{"compound": "CuGaO₃", "space_group": "R3̄", "method": "r2SCAN+U", "shear modulus [GPa]": 101, "Young's modulus [GPa]": 261}
{"compound": "Sr₄GaSi₃", "space_group": "Pmm2", "method": "r2SCAN+rVV10", "spin polarisation of the current, negative for the minority spin [%]": 0.00, "root-mean-square Fermi velocity [10⁵ m/s]": 4.64, "lowest plasma frequency of any direction [eV]": 0.37, "resistivity times mean free path [10⁻¹⁶ Ω m²]": 49.9, "resistivity times mean free path, along the best axis [10⁻¹⁶ Ω m²]": 30.2, "plasma frequency along a [eV]": 2.58}
{"compound": "ScZr₃N₄", "space_group": "R3̄m", "system": "spin-orbit: if heavy", "method": "anisotropic Eliashberg theory in r2SCAN", "superconducting temperature by anisotropic Eliashberg theory in r2SCAN, with any correction for spin-orbit coupling [K]": 10.0}
{"compound": "Ra₄OF₆", "space_group": "P4₂/nmc", "method": "r2SCAN meta-GGA", "lattice thermal conductivity in its best direction at 300 K by the Boltzmann equation in r2SCAN [W/(m K)]": 3.99}
{"compound": "Sc₅AsSe₄", "space_group": "I4/m", "method": "r2SCAN meta-GGA", "volume [Å³/atom]": 20.4}
{"compound": "half-Heusler YPdSb", "system": "wavelength: 580, thickness: 600, diameter: 10, bias: 0.5, gap: HSE06, bands: semilocal, shift: 0.11", "method": "AMSET (on r2SCAN's bands)", "remark": "with an input set by hand", "mobility of electrons in the photodiode [cm²/(V s)]": 199.2, "mobility of holes in the photodiode [cm²/(V s)]": 868.7}
{"compound": "La₅GaTe₄", "space_group": "I4/m", "system": "wavelength: 633, thickness: 10", "method": "DFT (PBEsol)", "redness a* less yellowness b*": 14.2}
{"compound": "La₄Os₆O₁₉", "space_group": "I23", "method": "r2SCAN meta-GGA", "plasmonic quality −ε1/ε2 at 633 nm": 0.00, "reflectance at 633 nm [%]": 16, "mean ε2 of the transitions between bands from 800 to 2500 nm": 8.2, "mean absorption of a small sphere in water from 700 to 1350 nm [μm² per μm³]": 8.1, "mean absorption of a small sphere in water from 400 to 700 nm [μm² per μm³]": 3.7}
{"compound": "Ba2Sc2O5", "space_group": "Pbam", "method": "Boltzmann equation in r2SCAN", "share of the lattice thermal conductivity that is tunnelling between modes at 300 K by the Boltzmann equation in r2SCAN [%]": 10.80, "ratio of the best direction's lattice thermal conductivity to the worst's at 300 K by the Boltzmann equation in r2SCAN": 1.24, "lattice thermal conductivity in its worst direction at 300 K by the Boltzmann equation in r2SCAN [W/(m K)]": 3.85, "mean width of the phonons, as a share of their frequency, in r2SCAN at 300 K [%]": 2.5, "mean lattice thermal conductivity at 300 K by the Boltzmann equation in r2SCAN [W/(m K)]": 4.19}
{"compound": "Cu₂ZnSiTe₃S (101)", "space_group": "P1", "method": "r2SCAN meta-GGA", "surface energy [J/m2]": 0.35}
{"compound": "Hf5ZrN5", "space_group": "C2/m", "method": "r2SCAN meta-GGA", "density [g/cm³]": 12.54, "energy above competing phases [meV/atom]": 48, "cohesive energy [eV/atom]": 7.38, "states at Fermi level [per eV per atom]": 0.31}
{"compound": "Li₂B₂S₅", "space_group": "Cmcm", "method": "r2SCAN meta-GGA", "volume [Å³/atom]": 19.9, "measured": "volume = 19.45 Å³/atom (diffraction)"}
{"compound": "SrLu₂S₄", "space_group": "Pnma", "system": "temperature: 300, mass of: S, mass: 79.0", "method": "Boltzmann equation in r2SCAN, with S's mass set to 79", "mean lattice thermal conductivity at 300 K by the Boltzmann equation in r2SCAN, with one element's mass changed [W/(m K)]": 2.50, "lattice thermal conductivity in its best direction at 300 K by the Boltzmann equation in r2SCAN, with one element's mass changed [W/(m K)]": 3.98, "lattice thermal conductivity in its worst direction at 300 K by the Boltzmann equation in r2SCAN, with one element's mass changed [W/(m K)]": 1.56, "ratio of the best direction's lattice thermal conductivity to the worst's at 300 K by the Boltzmann equation in r2SCAN, with one element's mass changed": 2.55, "mean lattice thermal conductivity with one isotope of each element at 300 K by the Boltzmann equation in r2SCAN, with one element's mass changed [W/(m K)]": 2.52, "mean width of the phonons, as a share of their frequency, at 300 K by the Boltzmann equation in r2SCAN, with one element's mass changed [%]": 1.22}
{"compound": "In2BiAs", "space_group": "I-42d", "method": "Boltzmann equation in r2SCAN+rVV10", "remark": "without scattering by electrons", "ratio of the best direction's lattice thermal conductivity to the worst's at 300 K by the Boltzmann equation in r2SCAN": 1.00, "lattice thermal conductivity in its worst direction at 300 K by the Boltzmann equation in r2SCAN [W/(m K)]": 4.71, "mean lattice thermal conductivity at 300 K by the Boltzmann equation in r2SCAN [W/(m K)]": 4.72}
{"compound": "PbTi2O6", "space_group": "C2/m", "method": "HSE06 hybrid DFT", "calculated least direct gap [eV]": 2.54}
{"compound": "GaGeO₃", "space_group": "P3̄1m", "system": "temperature: 300, mass of: Ga, mass: 280.0", "method": "Boltzmann equation in r2SCAN, with Ga's mass set to 280", "mean lattice thermal conductivity at 300 K by the Boltzmann equation in r2SCAN, with one element's mass changed [W/(m K)]": 20.71, "lattice thermal conductivity in its best direction at 300 K by the Boltzmann equation in r2SCAN, with one element's mass changed [W/(m K)]": 23.09, "lattice thermal conductivity in its worst direction at 300 K by the Boltzmann equation in r2SCAN, with one element's mass changed [W/(m K)]": 15.94, "ratio of the best direction's lattice thermal conductivity to the worst's at 300 K by the Boltzmann equation in r2SCAN, with one element's mass changed": 1.45, "mean lattice thermal conductivity with one isotope of each element at 300 K by the Boltzmann equation in r2SCAN, with one element's mass changed [W/(m K)]": 21.22, "mean width of the phonons, as a share of their frequency, at 300 K by the Boltzmann equation in r2SCAN, with one element's mass changed [%]": 1.10}
{"compound": "delafossite AgInO2", "space_group": "R-3m", "method": "r2SCANh", "electronic permittivity": 4.74, "lowest optical vibration at Γ [cm⁻¹]": 81, "highest vibration at Γ, with the longitudinal shift [cm⁻¹]": 654}
{"compound": "TbPdCu4", "space_group": "F-43m", "method": "PBEsol with the coupling to phonons", "Sommerfeld coefficient γ [mJ/(mol K²)]": 12.48}
{"compound": "HfMn₆GaSn₅", "space_group": "P6̄m2", "method": "r2SCAN+DMFT at 600 K with a fixed double counting", "resistivity's change with a tenth of the assumed scattering rate [%]": 1, "paramagnet's power factor at 600 K by DMFT [μW/(cm K²)]": 0.0, "paramagnet's electronic thermal conductivity at 600 K by DMFT [W/(m K)]": 6.7}
{"compound": "orthorhombic ZnSnN2", "space_group": "Pna21", "method": "r2SCAN meta-GGA", "lattice thermal conductivity along a at 300 K by the Boltzmann equation in r2SCAN [W/(m K)]": 43.50, "lattice thermal conductivity along b at 300 K by the Boltzmann equation in r2SCAN [W/(m K)]": 43.67, "lattice thermal conductivity along c at 300 K by the Boltzmann equation in r2SCAN [W/(m K)]": 45.56, "free path beyond which half of the heat is carried at 300 K by the Boltzmann equation in r2SCAN [nm]": 255.9, "mean lattice thermal conductivity with one isotope of each element at 300 K by the Boltzmann equation in r2SCAN [W/(m K)]": 51.69, "share of the heat-carrying phonons' scattering that is by four-phonon collisions at 300 K by the Boltzmann equation in r2SCAN [%]": 5.7}
{"compound": "Cu2ZnGeTe2S2", "space_group": "C2", "system": "(10-1) surface", "method": "r2SCAN+rVV10", "surface energy [J/m2]": 0.56}
{"compound": "Sr2NiTaO6", "space_group": "I4/m", "method": "r2SCAN meta-GGA", "calculated band gap [eV]": 0.00}
{"compound": "Zn₃V₂O₈ (zinc orthovanadate)", "space_group": "Cmce", "method": "HSE06 hybrid DFT", "volume [Å³/atom]": 11.2}
{"compound": "TbBS₃", "space_group": "Pna2₁", "method": "HSE06 hybrid DFT", "remark": "4f levels left out", "calculated band gap [eV]": 3.31}
{"compound": "Mg(IO₃)₂ (magnesium iodate)", "space_group": "P2₁", "method": "r2SCAN+U", "volume [Å³/atom]": 14.9}
{"compound": "Cu₂BeSiTe₄", "space_group": "I4̄", "method": "MPB, on r2SCAN with the gap of HSE06", "least pitch of two waveguides at 1310 nm [nm]": 972}
{"compound": "α-La₂W₂O₉ (120)", "method": "r2SCAN meta-GGA", "surface energy [J/m2]": 0.68}
{"compound": "ScAl7N8", "space_group": "Cm", "method": "HSE06 hybrid DFT", "net moment [μB/atom]": 0.00}
{"compound": "Ti₃Re₂Pd", "space_group": "P4/mmm", "method": "r2SCAN meta-GGA", "net moment [μB/atom]": 0.00}
{"compound": "TmRh₆Si₄", "space_group": "P6̄m2", "method": "phonons alone in r2SCAN, at 300 K", "mean free path of electrons at 300 K in r2SCAN, with any correction for spin-orbit coupling [nm]": 9.4, "phonon-limited resistivity at 300 K [μΩ cm]": 24.17}
{"compound": "Mg₃Se₂S", "space_group": "Cc", "method": "r2SCAN meta-GGA", "lattice thermal conductivity along a at 300 K by the Boltzmann equation in r2SCAN [W/(m K)]": 13.78, "lattice thermal conductivity along b at 300 K by the Boltzmann equation in r2SCAN [W/(m K)]": 11.65, "lattice thermal conductivity along c at 300 K by the Boltzmann equation in r2SCAN [W/(m K)]": 13.66, "free path beyond which half of the heat is carried at 300 K by the Boltzmann equation in r2SCAN [nm]": 138.2, "mean lattice thermal conductivity with one isotope of each element at 300 K by the Boltzmann equation in r2SCAN [W/(m K)]": 13.51, "share of the heat-carrying phonons' scattering that is by four-phonon collisions at 300 K by the Boltzmann equation in r2SCAN [%]": 9.4}
{"compound": "LaPdSiH", "space_group": "P4/nmm", "method": "r2SCAN meta-GGA", "shear modulus [GPa]": 42, "Young's modulus [GPa]": 108}